First-principles data

| formula | space group | case | observed | method | remark | result |
|---|---|---|---|---|---|---|
| NaLaZr₂O₆ | Pmma, #51 | ordering with Pmma symmetry, 33% of pairs unlike | - | SevenNet-0+D3(BJ) (machine-learned potential) | - | ΔE vs. Imm2 order -21.54 meV atom⁻¹ |
| HfZrCSe | R3m, #160 | (0001) in-plane biaxial strain of +2.4% | - | DFT-PBEsol | - | V/N 16.4 Å^3/atom |
| WZ indium phosphide | - | (0001) in-plane biaxial strain of +2% | unstrained InP (F-43m): volume 25.27 Å³/atom (diffraction) | WC | - | V/N 26.3 Å^3/atom |
| MgFeMo2O8 | C2/m | - | - | PBE+U | - | a 10.38 Å; cell parameter along the b axis 9.547 Å; unit-cell edge length c 7.105 Å; angle between the a and c axes of the conventional cell 106.0 degrees |
| MnTe | P63/mmc | +1.5% biaxial strain in the (11-20) plane | unstrained MnTe (Fm-3m): volume 26.73 Å³/atom (diffraction) | DFT (LDA) | - | V/N 21.9 Å^3/atom |
| BaSb2Te4 | - | sheet | - | hybrid DFT (HSE06) | - | calculated band gap 1.27 eV |
| cubic barium stannate | Pm3̄m, #221 | (111) in-plane biaxial strain of +1% | - | DFT-PBEsol | - | ΔE vs. the undeformed cell 2.595 meV atom⁻¹; avg. in-plane stress (+ = tension) 3.042 GPa |
| Na₂NiO₂F | P3̄m1, #164 | - | - | PBE+U | - | maximum local spin moment 1.480 Bohr magnetons |
| NaMn7O7F | P3m1 | - | - | DFT-PBE | not the ground state | a 3.454 Å; unit-cell edge length c 21.84 Å; mass per unit volume 3.962 g/cm³; mean NN distance 2.078 Å; minimum distance from Mn to its nearest neighbors 2.052 Å; longest Mn bond length in the first coordination shell 2.135 Å |
| ordered W₀.₇₅Mo₀.₂₅O₃ | I4mm, #107 | uniaxial strain ∥ [110]: -1.6% | - | DFT (r2SCAN) | - | ΔE vs. the undeformed cell 2.654 meV atom⁻¹; uniaxial stress (tension positive) -3.636 GPa |
| CrFe₄B₂Si | I4/mcm, #140 | under an applied pressure of 5 GPa | - | DFT-PBEsol | - | electronic density of states near the Fermi level (within about 0.4 eV) 0.972 states/eV per atom; spin polarization around the Fermi energy -14.57 %; maximum local spin moment 1.211 Bohr magnetons |
| Ge2SeTe | - | sheet, +2% uniaxial strain in its plane, at right angles to a shortest lattice vector, other dimensions held | - | GLLB-SC | - | calculated minimum direct band gap 1.273 eV |